Simulation summary

Compound, Functional, Cell volume per atom [A^3/atom], experiment
chalcopyrite GaLiTe₂, DFT-LDA, 28.2, -
half-Heusler LiNZn, DFT (PBEsol), 9.5, volume = 9.67 Å³/atom (diffraction)